Calculated properties

Ca$_2$PCl (R$\bar{3}$m)
functional: GGA-PBEsol
mean electron effective mass: 0.45 electron masses

zinc selenide, same cell size and shape as ZnS
functional: GGA-PBEsol
mean electron effective mass: 0.12 electron masses
observed: unstrained ZnSe (cubic, F-43m): electron mass = 0.16 m_e

HgAlGaS4 (I-4)
functional: GGA-PBEsol
mean electron effective mass: 0.21 electron masses

Zn$_2$STe (P$\bar{4}$m2), +3.6% (001) biaxial strain
functional: optB86b-vdW
mean electron effective mass: 0.12 electron masses

BaCu2Se2 (I4/mmm)
functional: GGA-PBEsol
remark: doubtful: the gap is so narrow that the bands may be inverted
mean electron effective mass: 0.15 electron masses

Li$_2$SiN$_2$ (I4/mmm), same cell size and shape as Li$_2$CN$_2$
functional: optB86b-vdW
mean electron effective mass: 0.30 electron masses

NaInSe$_2$ (sodium indium selenide) (R$\bar{3}$m), same cell size and shape as NaInS$_2$
functional: GGA-PBEsol
mean electron effective mass: 0.31 electron masses

CaZnO2 (I41/amd)
functional: r²SCAN
mean electron effective mass: 0.35 electron masses

delafossite CuLaO2 (R-3m)
functional: AM05
mean electron effective mass: 0.71 electron masses

SiGe$_3$O$_8$ (Immm)
functional: RPBE
mean electron effective mass: 0.31 electron masses

2H-zinc sulphide, -2% (0001) biaxial strain
functional: GGA-PBE
mean electron effective mass: 0.19 electron masses
observed: unstrained ZnS (P63mc): electron mass = 0.28 m_e (experimental value quoted from Madelung's 1992 compilation)

Li2O (Fm-3m), +2% biaxial strain in the (001) plane
functional: mBJ
mean electron effective mass: 0.78 electron masses

zinc oxide (F$\bar{4}$3m)
functional: GGA-PBE
mean electron effective mass: 0.12 electron masses
observed: ZnO (wurtzite, P63mc): electron mass = 0.28 m_e (isotropic)

B1 barium sulfide, -0.5% (001) biaxial strain
functional: PBE+D3
remark: doubtful
mean electron effective mass: 0.40 electron masses

ZrSiC2 (R3m)
functional: DFT-LDA
mean electron effective mass: 0.48 electron masses

MgZn$_2$Se$_2$Te (P3m1)
functional: mBJ
mean electron effective mass: 0.23 electron masses

CdMg2N2 (P-3m1)
functional: MS2
mean electron effective mass: 0.10 electron masses

ScGaN$_2$ (scandium gallium nitride) (R3m)
functional: GGA-PBE
mean electron effective mass: 0.22 electron masses

w-BN (P63mc), +0.75% shear strain between [11-20] and [0001]
functional: SCAN
mean electron effective mass: 0.41 electron masses

In$_2$AlAs$_3$ (indium aluminum arsenide) (Imm2), same cell size and shape as In$_2$AlP$_3$
functional: revTPSS
remark: doubtful
mean electron effective mass: 0.08 electron masses

potassium auride oxide (Pm$\bar{3}$m)
functional: GGA-PBEsol
mean electron effective mass: 0.34 electron masses

wurtzite CdS (P63mc), at 4 GPa
functional: GGA-PBEsol
mean electron effective mass: 0.13 electron masses
observed: CdS (P63mc) at ambient pressure: electron mass = 0.2 m_e (300 K)

Cu$_2$SiO$_3$ (Cmc2$_1$)
functional: GGA-PBE
mean electron effective mass: 0.74 electron masses

zinc-blende beryllium telluride
functional: GGA-PBEsol
mean electron effective mass: 0.34 electron masses